DFT results

According to r2SCAN meta-GGA, Sr3Tl6AsP5 [Cm, #8] has a formation energy of -0.48 eV/atom.
According to vdW-DF-cx, Pb4SnS3Se2 [Cm, #8] (remark: doubtful: it includes the strain energy of another functional's geometry) has a formation energy of -0.65 eV/atom.
According to r2SCAN+SOC, MgHfPtPd [F-43m] (remark: doubtful: it includes the strain energy of another functional's geometry) has a formation energy of -0.91 eV/atom.
At the r2SCAN meta-GGA level, Mg5STe4 [I-4m2, #119] shows a formation energy of -1.15 eV/atom.
According to OFR2, RuPb2 [I4/mcm, #140] has a formation energy of 0.22 eV/atom.
When As2Se3 (phase not stated) is measured, the formation enthalpy is -102.6 kJ/mol. At the PBEsol+D3 level, As2Se3 [C2/m] (remark: doubtful: it includes the strain energy of another functional's geometry) shows a formation energy of -0.11 eV/atom.
At the HSE06 hybrid DFT level, Ag6Cu [R-3, #148] (remark: doubtful: it includes the strain energy of another functional's geometry) shows a formation energy of 0.04 eV/atom.
Experimentally, CuInS2 (I-42d) has a formation enthalpy of -222 kJ/mol (give or take 0.034, from 902 to 1,110 K, by Knudsen-cell mass spectrometry). According to HSE06 hybrid DFT, roquesite (copper indium sulfide) has a formation energy of -0.63 eV/atom.
At the MACE-MPA-0 (machine-learned potential) level, Ca2Pd2Bi [C2/c, #15] shows a formation energy of -0.76 eV/atom.
At the GGA-PBEsol level, CaIrAl3Ga3 [P4mm, #99] shows a formation energy of -0.41 eV/atom.
According to HSE06 hybrid DFT, Sr2HgAsSb [Cmc21, #36] has a formation energy of -0.97 eV/atom.
At the HSE06 hybrid DFT level, K4CdBi2 [R-3m, #166] shows a formation energy of -0.43 eV/atom.
At the GGA-PBEsol level, ZrTiAg8 [C2/m, #12] (remark: doubtful: it relaxed to a cell whose proportions differ from the given one's by over 8%) shows a formation energy of -0.02 eV/atom.
At the PET-OMat-S (machine-learned potential) level, In6TeSe3S4 [P1, #1] shows a formation energy of -0.46 eV/atom.
At the GGA-PBEsol level, Ba2Ca2SbBiS [I4mm, #107] shows a formation energy of -1.38 eV/atom.
According to DFT-LDA, PdPtGe2S8 [C2/m, #12] (remark: doubtful: it relaxed to a cell whose proportions differ from the given one's by over 8%) has a formation energy of -0.61 eV/atom.
According to r2SCAN meta-GGA, Hf2Au8Zn [Immm] has a formation energy of -0.37 eV/atom.
According to vdW-DF-cx, TaWMo2 [Imm2] (remark: doubtful: it includes the strain energy of another functional's geometry) has a formation energy of -0.12 eV/atom.
At the r2SCAN+D3(BJ)-ATM level, Nb2Ti3C5 [C2/m, #12] shows a formation energy of -0.95 eV/atom.
According to r2SCAN meta-GGA, Hg3S2Se [Cc, #9] has a formation energy of -0.23 eV/atom.
According to PET-OMat-S (machine-learned potential), IrCo2 [C2/m, #12] has a formation energy of 0.02 eV/atom.
According to HSE06 hybrid DFT, CsK2Au2 [Cmc21, #36] (remark: doubtful: it includes the strain energy of another functional's geometry) has a formation energy of -0.18 eV/atom.
According to r2SCAN meta-GGA, CdHg3S2SeTe [Amm2] has a formation energy of -0.30 eV/atom.
At the MACE-MPA-0 (machine-learned potential) level, CaZnSn [Pnma, #62] shows a formation energy of -0.51 eV/atom.
According to MACE-MPA-0 (machine-learned potential), Ti3In [I4/mmm, #139] has a formation energy of -0.13 eV/atom.
According to r2SCAN meta-GGA, Ta2WMn [Pmma, #51] has a formation energy of -0.06 eV/atom.
According to r2SCAN meta-GGA, Al3GaGe4O14 [P1, #1] has a formation energy of -2.37 eV/atom.
At the GGA-PBEsol level, Ag2Pt3Cu3 [R-3m, #166] shows a formation energy of -0.02 eV/atom.
According to r2SCAN meta-GGA, In3Ga2PAs4 [Cm, #8] has a formation energy of -0.41 eV/atom.
At the GGA-PBEsol level, RuRhNiAl3 [P4mm, #99] shows a formation energy of -0.81 eV/atom.
According to r2SCAN meta-GGA, FeCuIr4Al8 [Pmmm] has a formation energy of -0.67 eV/atom.
According to DFT-LDA, Ru3GeSi2 [P4/mmm, #123] (remark: doubtful: it includes the strain energy of another functional's geometry) has a formation energy of -0.54 eV/atom.